DFT results

Calculations on PtNi2 [Immm] with DFT (PBEsol) yield a unit cell dimension a of 2.632 Å, a cell parameter along the b axis of 3.562 Å and a lattice parameter c of 7.739 Å.
With SevenNet-l3i5 (machine-learned potential), we obtain for ordered Mg0.8Zn0.2O [I4/m] a C44 of 107.9 GPa, a νH of 0.248, a speed of sound (longitudinal, polycrystalline) of 8.103 km s⁻¹, a transverse wave speed cT in a polycrystalline solid of 4.692 km s⁻¹ and a Debye temperature from elastic constants of 725.4 K.
With DFT-LDA, we obtain for the (10-10) surface plane of MoN2Ti [P-3m1] (film 4.9 angstroms in thickness) a γ_surf of 2.3 J/m2.
Calculations on P substituting for Se in GeSe2 [I-42d] (1 in 16) with MACE-MPA-0 (machine-learned potential) yield a substitutional energy of 1.4 eV.
Calculations on ordered PbHf0.5Ti0.5O3 [Pmm2] with hybrid DFT (HSE06) yield a calculated energy gap of 3.6 eV.
Calculations on Cd2Hg3Te6Zn [P1] with DFT (r2SCAN) yield a directionally averaged hole effective mass (harmonic mean) of 0.107 m_e and an alloy formation enthalpy from the Cm parent compounds ZnHgTe2 and CdHgTe2 of 1.906 meV per atom.
With DFT (r2SCAN), we obtain for a neutral B vacancy in AlBN2 [P3m1] (36-atom supercell at -1% (0001) epitaxial strain) (remark: doubtful) a total spin moment per cell of 3 μB.
As measured, Fe0.333Co0.333Ni0.333 (alloy, Fm-3m) has a saturation moment per atom of 1.702 μB (5 K, SQUID magnetometry). Calculations on CoFeNi [Imm2] with DFT (PBEsol) yield a net magnetization of 1.6 Bohr magnetons per atom.